r²SCAN run on KLiBaZnF₆ (F4̄3m) finished: shear modulus = 37 GPa, Young's modulus = 95 GPa
r²SCAN run on HfNb₆Mo₂(403̄) surface (C2/m) finished: surface energy = 2.37 J/m2
r²SCAN run on Cr₃Ir₇ (C2/m) finished: density = 18.07 g/cm³, energy above competing phases = 9 meV/atom, cohesive energy = 6.27 eV/atom, states at Fermi level = 0.64 per eV per atom
HSE run on Ba₂LaRuO₆ (C2/m) finished: calculated least direct gap = 2.55 eV
r²SCAN run on Pt2In3 (P-3m1) finished: net moment = 0.00 μB/atom
r²SCAN+rVV10 run on MgAl₂SiN₄(103) surface (I4̄2m) finished: surface energy = 3.10 J/m2
HSE run on agmantinite (Ag₂MnSnS₄) finished: volume = 24.0 Å³/atom
r²SCAN+U run on pyroxene NaGe₂VO₆ finished: shear modulus = 53 GPa, Young's modulus = 136 GPa
r²SCAN run on CaPbTi₂O₆ (R3) finished: bulk modulus = 135 GPa
r²SCAN run on MnAl₂Si(101̄1) surface (P6₃/mmc) finished: surface energy = 1.54 J/m2
r²SCAN run on CaRu₂Ga₂B (P4/mmm) finished: energy of formation = -0.54 eV/atom
r²SCAN+U+rVV10 run on K₆Li₂MnW₆O₂₄·12H₂O (R3̄m) (remark: the magnetic order is undecided) finished: largest atomic moment = 2.70 μB, magnetisation = 0.04 T, lead of parallel spins over the best other order = 0.0 meV per magnetic atom
derived from r²SCAN and from the RPA on formation and cohesion (on r²SCAN's orbitals) run on La3Sb2S (P-3m1) finished: disagreement between the RPA's formation energy and the functional's = 0.143 eV per atom
GGA-PBEsol run on rock salt lanthanum antimonide finished: volume = 33.6 Å³/atom; vs measured: volume = 33.93 Å³/atom (diffraction)
r²SCAN run on Mn₃PaO₆ (P1) finished: calculated band gap = 0.88 eV
r²SCAN+rVV10 run on Tl₂SnSe₅ (I4/mcm) finished: shear modulus = 15 GPa, Young's modulus = 39 GPa